First-principles data

1. Bi2Sr3O8 (R-3m, rhombohedral): WC theoretical band gap 0.8 eV
2. ordered CaZr0.5Ti0.5O3 (I4/m, tetragonal): rigid-ion Morse (force field) average volume per atom 12 A^3/atom
3. CdSnO3 (R32), -3% biaxial strain in the (11-20) plane: MACE-MPA-0+D3(BJ) (machine-learned potential) average volume per atom 13 A^3/atom
4. Ga2Zn3Au3 (Amm2, orthorhombic): DFT-PBEsol theoretical band gap 0.0 eV
5. NbFeBa2O6 (P4/mmm, tetragonal), biaxially strained by -1% in the (110) plane: PET-OMat-S (machine-learned potential) (remark: not the ground state) average volume per atom 14 A^3/atom
6. AlGa2N3 (P3m1, trigonal), P3m1 ordering, 17% unlike pairs: DFT-HSE06 theoretical direct gap E_g,dir 3.683 eV [experiment: AlGa2N3 (alloy, P63mc): band gap 4.09 eV (film, photoluminescence peak)]
7. Zr3O (R32, rhombohedral), strained +0.75% in shear between [0001] and [1-100]: DFT-PBE mean nearest-neighbour distance 2.272 Å, shortest O nearest-neighbour distance 2.268 Å, longest O–neighbour distance in the first coordination sphere 2.287 Å
8. ordered Sn0.5Si0.5O2 (P-3m1, trigonal): DFT-PBE (remark: doubtful) direction-averaged hole mass m_h (harmonic mean) 2.466 mₑ
9. ordered ZnSe0.5Te0.5 (R3m, rhombohedral): HSE06@PBE theoretical direct gap E_g,dir 1.414 eV [experiment: ZnSe0.5Te0.5 (alloy, F-43m): band gap 2.3 eV]
10. ordered TaMoS2.5Se1.5 (Pm, monoclinic), biaxially strained by +1% in the (001) plane: PBE+D3(BJ) longest Mo–neighbour distance in the first coordination sphere 2.558 Å
11. AlBSb2 (P-3m1): PET-OMAD-S (machine-learned potential) (remark: doubtful: it includes the strain energy of another functional's geometry) formation energy 0.4 eV/atom
12. GePb4C5 (R3m): SCAN (remark: doubtful: it includes the strain energy of another functional's geometry) formation energy 1.1 eV/atom